{"formula": "Ag4SeF2", "sg": "P2/m", "xc": "vdW-DF-cx", "formation energy [eV/atom]": -0.58}
{"formula": "rhombohedral Al6Si5", "sg": "R-3c, No. 167", "case": "using the Al6Ge5 cell parameters", "xc": "r²SCAN+D3(BJ)", "hole mass (harmonic mean over directions) [m_e]": 0.364}
{"formula": "monoclinic C14H18Ag2Cl4N2", "sg": "C2/m, No. 12", "xc": "HISS", "computed band gap [eV]": 1.72}
{"formula": "orthorhombic MnLiN", "sg": "Pmn21, No. 31", "xc": "DFT (PBEsol)", "density of states within about 0.2 eV of the Fermi level [states/eV per atom]": 0.312, "spin polarisation near the Fermi level [%]": -27.88, "largest spin moment on one atom [μB]": 0.933}
{"formula": "TiNi austenite", "case": "at 4 GPa", "xc": "r²SCAN-L", "volume [Å³/atom]": 13.2, "measured": "TiNi (P21/m) at ambient pressure: volume 13.70 Å³/atom (diffraction)"}
{"formula": "monoclinic SnCoPt", "sg": "C2/m, No. 12", "case": "using the PtCoGa cell parameters", "xc": "TM", "density of states within about 0.2 eV of the Fermi level [states/eV per atom]": 0.573, "spin polarisation near the Fermi level [%]": -11.48, "largest spin moment on one atom [μB]": 1.235}
{"formula": "monoclinic Sr2Mg2SiGa", "sg": "P21/m, No. 11", "xc": "r2SCAN meta-GGA", "density [g/cm³]": 3.325, "mean distance to the nearest neighbour [Å]": 2.986, "lattice constant a [Å]": 8.995, "lattice constant b [Å]": 4.499, "lattice constant c [Å]": 9.052, "β of the conventional cell [°]": 118.7}
{"formula": "monoclinic Al4GaInN2As4", "sg": "C2/m, No. 12", "xc": "PET-OMat-S (machine-learned potential)", "bulk modulus [GPa]": 92}
{"formula": "wurtzite-derived Mg2PN3", "case": "+1.2% equibiaxial strain in (100)", "xc": "mBEEF", "hole mass (harmonic mean over directions) [m_e]": 1.205}
{"formula": "cubic AuInSb", "sg": "F-43m, No. 216", "xc": "MS2", "density of states within about 0.2 eV of the Fermi level [states/eV per atom]": 0.545, "mean Fermi velocity [10⁵ m/s]": 8.086}
{"formula": "tetragonal Rh6FeTa", "sg": "P4/mmm, No. 123", "xc": "DFT-LDA", "density of states within about 0.2 eV of the Fermi level [states/eV per atom]": 0.758, "spin polarisation near the Fermi level [%]": 18.00, "largest spin moment on one atom [μB]": 2.847}
{"formula": "orthorhombic Bi4Mg4CaBa", "sg": "Cmmm, No. 65", "xc": "BEEF-vdW", "computed band gap [eV]": 0.00}
{"formula": "rhombohedral Cd2Pb3Te5", "sg": "R-3m, No. 166", "xc": "MACE-MPA-0 (machine-learned potential)", "volume [Å³/atom]": 32.6}
{"formula": "tetragonal Ga2In3P4As", "sg": "I-4m2, No. 119", "xc": "HSE06 hybrid DFT", "computed band gap [eV]": 1.44}
{"formula": "cubic MnTe2", "sg": "Fd-3m, No. 227", "xc": "SCAN+rVV10", "magnetic moment [μB/atom]": 1.02}
{"formula": "hexagonal Ge2Bi2Te5", "sg": "P-3m1, No. 164", "case": "-2.4% equibiaxial strain in (0001)", "xc": "r2SCAN meta-GGA", "hole mass (harmonic mean over directions) [m_e]": 0.142}